Calculated properties

Crystal	Space group	Case	Theory	Result	experiment
TiNi4Al5	P4/mmm	-	rMS-RPBEl	density of states within about 0.4 eV of the Fermi energy 0.497 states/eV per atom	-
GaCuY2	P4/mmm, #123	point defect Sn_Ga, 1 out of 8	AM05	density of states within about 0.4 eV of the Fermi energy 0.719 states/eV per atom	-
SnPd14Ti	P4/mmm, #123	point defect V_Pd (q = 0) (site 2 of 5), simulation box of 32 atoms	HISS	density of states within about 0.4 eV of the Fermi energy 0.578 states/eV per atom	-
Y8As3Te4S	R-3m, #166	point defect Cl_Te (site 2 of 2), 12.5% Cl doping	TM	density of states within about 0.4 eV of the Fermi energy 0.400 states/eV per atom	-
RuNb3	Pm-3n, #223	point defect Ta_Nb, 1 out of 24	PBEsol	density of states within about 0.4 eV of the Fermi energy 0.760 states/eV per atom	-
Pd2Te3	R-3m	neutral Te-on-Pd antisite, 35-atom cell	vdW-DF2	density of states within about 0.4 eV of the Fermi energy 0.538 states/eV per atom	-
Au5In6Sb4	P1	neutral Au vacancy (site 5 of 5), 30-atom cell	r²SCAN+D4	density of states within about 0.4 eV of the Fermi energy 0.373 states/eV per atom	-
Au3Cu2	R-3m	Cd substituting for Au (next to 9 Au and 3 Cu), 1 in 21	PBEsol	density of states within about 0.4 eV of the Fermi energy 0.311 states/eV per atom	-
Sc3NiGa3Si2	P31m	neutral Ga vacancy, 27-atom cell	PBEsol	density of states within about 0.4 eV of the Fermi energy 0.430 states/eV per atom	-
In4AgNi	P4/mmm, #123	point defect V_Ni (q = 0), simulation box of 24 atoms	HSE06	density of states within about 0.4 eV of the Fermi energy 0.346 states/eV per atom	-
full-Heusler AlFeCo2	-	-	PBEsol	density of states within about 0.4 eV of the Fermi energy 0.442 states/eV per atom; spin polarisation near the Fermi level -3.03 %; maximum site-projected spin moment 2.738 Bohr magnetons	CoFe0.5Al0.5 (Pm-3m): ordered moment = 2.68 μB (film, 10 nm, for Fe, 300 K, XMCD sum rules)
AlPd6Mo	P4/mmm, #123	point defect V_Mo (q = 0), simulation box of 32 atoms	OFR2	density of states within about 0.4 eV of the Fermi energy 0.605 states/eV per atom; net μ_spin per cell 0.000 Bohr magnetons; maximum site-projected spin moment 0.000 Bohr magnetons	-